Simulation summary

indium antimonide-I; PBE+D3 (remark: without LO-TO splitting); highest-frequency Γ mode without LO–TO splitting: 171 cm^-1; vs measured: highest zone-centre phonon = 180 cm⁻¹ (zinc blende, Raman spectroscopy)
rhombohedral CGeSiSn in R3m, -2% biaxial strain in the (0001) plane; PBE; cell volume per atom: 18.4 Å³/atom
trigonal Al3Ga2N6Sc in P3m1; RPBE; hole eff. mass (directional harmonic avg.): 0.718 mₑ
tetragonal CuI2O2Sr2 in I4/mmm, -2.4% uniaxial strain along [110]; PBE+D3(BJ); cell volume per atom: 22.5 Å³/atom